Simulation summary

When a (210)-oriented surface of Zr₄Ni₂N (Fd3̄m) (nonmagnetic calculation) is calculated with DFT-PBEsol, the surface energy is 2.29 J/m².

When SrCa(CO3)2 (P21/m) is calculated with G0W0 from r²SCAN (with r²SCAN's spin-orbit coupling added), the calculated least direct gap by G0W0 with spin-orbit coupling is 8.11 eV and the calculated excess of the least direct gap over the band gap by G0W0 with spin-orbit coupling is 0.03 eV.

When Sc₂Co₃Ir (P6₃/mmc) is calculated with DFT (r2SCAN), the volume is 14.4 Å³ per atom.

We ran DFT (r2SCAN) on a (101)-oriented surface of TaFeSi (Pnma) and found that its adsorption energy of O by r2SCAN is -2.595 eV.

When a (310)-oriented surface of inverse perovskite Sc₃AlC is calculated with r²SCAN+rVV10, the surface energy is 2.08 J/m².

When a (221)-oriented surface of Cu₃AlS₄ (P4̄3m) is calculated with DFT (r2SCAN), the surface energy is 0.66 J/m².

When InGaBr4 (P2/c) is calculated with r²SCAN+rVV10, the magnetic moment is 0.00 μB per atom.

We ran PBEsol, at the ground state's structure on Sr2BN2I (P21/m) and found that its estimated depth of Ce³⁺'s 5d level below the conduction band is 0.38 eV.

We ran hybrid DFT (HSE06) on Hf₂ZrN₄ (C2/m) and found that its calculated band gap is 1.82 eV.

When a (211)-oriented surface of Ta₃Al (Pm3̄n) is calculated with RPBE, the adsorption energy of N by RPBE is -2.90 eV.

When Ho₂AlSi₂ (Immm) is calculated with DFT (r2SCAN), the volume is 19.9 Å³ per atom. Measurements on it find a volume of 19.78 Å³/atom (diffraction).

We ran DFT (r2SCAN) on NiIrGe₂ (Pmn2₁) and found that its shear modulus is 86 GPa and its Young's modulus is 220 GPa.

When LaMgSi (Pnma) is calculated with DFT (r2SCAN), the magnetic moment is 0.00 μB per atom.

We ran r²SCAN+rVV10 on ordered Sn₀.₁₂₅Ge₀.₈₇₅ (P4̄3m) and found that its shear modulus is 48 GPa and its Young's modulus is 117 GPa.

When a neutral vacant sulfur site (VS) in Bi₃SbS₆ (P2₁/m) (S-rich growth conditions) is calculated with r²SCAN+D4, the formation energy is 1.73 eV.

When a (130)-oriented surface of Ca₂BiVO₆ (Cmc2₁) is calculated with DFT (r2SCAN), the ionization energy is 5.12 eV.